* GeSbSe in #12: r2SCAN+rVV10 mean atomic volume 28.4 Å3/atom
* Mo2Ni3Si in #194: r²SCAN density ρ 9.11 g cm⁻³, formation energy with respect to competing phases 7 meV per atom, E_coh 5.33 eV/atom, DOS at the Fermi level 0.72 per eV per atom
* magnesium hafnate (MgHfO3) in #148: NEVPT2 E(³T_2) of Ni²⁺ 0.92 eV, E(³T_1(F)) of Ni²⁺ 1.56 eV, ligand-field excitation energy to the ³T_1(P) state of nickel(II) 3.19 eV
* Cs2Sc6Te9 in #189: r2SCAN+rVV10 net magnetization 0.00 μB/atom
* Nb7V8AsO32 in #1: r2SCAN+U mean atomic volume 10.7 Å3/atom
* antimony sulfochloride (SbSCl) in #160: r2SCAN+rVV10 incompressibility 26 GPa
* (0 0 1)-oriented Zr3Si2AsS3 surface in #59, slab: large: RPBE ΔE_ads(CO) at the RPBE level -0.09 eV
* WAs2Te2 in #156: HSE computed band gap E_g 1.01 eV
* KHgB2CN in #8: r2SCAN+rVV10 incompressibility 46 GPa
* TlBe31PTe31 in #8: r²SCAN computed band gap E_g 1.32 eV
* C15 ZrMo2 in Fd-3m: r²SCAN (remark: +0.00 eV and +0.10 eV on other faces) r2SCAN adsorption energy difference (H2O minus NH3) 0.24 eV
* (0 1 0)-oriented K3SbO4 surface in #2: r2SCAN+rVV10 surface energy γ 0.59 J m-2
* Zn5InGaO8 in P21/m: HSE computed band gap E_g 2.77 eV
* Pb2TaS2 in #194: vdW-DF3-opt2 density ρ 9.26 g cm⁻³, formation energy with respect to competing phases 44 meV per atom, DOS at the Fermi level 0.43 per eV per atom
* (01-12)-oriented phenakite-type Be2GeO4 surface: r²SCAN surface energy γ 1.44 J m-2
* Mg2CdTeSe2 in #36: r2SCAN+rVV10 density ρ 4.29 g cm⁻³, formation energy with respect to competing phases 55 meV per atom, E_coh 3.23 eV/atom
* GaCrSe3 in #160: HSE computed lowest direct bandgap 1.91 eV
* (0 6 1)-oriented CuAl3PN5 surface in #20: r²SCAN (remark: may be polar) surface energy γ 2.52 J m-2
* TiSnMoO7 in #11: G0W0 from r2SCAN computed E_g^G₀W₀ 3.65 eV
* LiB6C in #64: HSE computed lowest direct bandgap 3.31 eV
* Hf3Zr3W4N6S8Cl4F2 in #143: r²SCAN formation energy per atom -1.75 eV/atom
* Sc3Zr3In2 in #166: r²SCAN (remark: the magnetic order is undecided) net magnetization 0.00 μB/atom
* RbNdS2 in #186: r²SCAN (remark: 4f moments left out) net magnetization 0.00 μB/atom
* trechmannite AgAsS2: r²SCAN mean atomic volume 22.1 Å3/atom [experiment: volume 21.44 Å³/atom (diffraction)]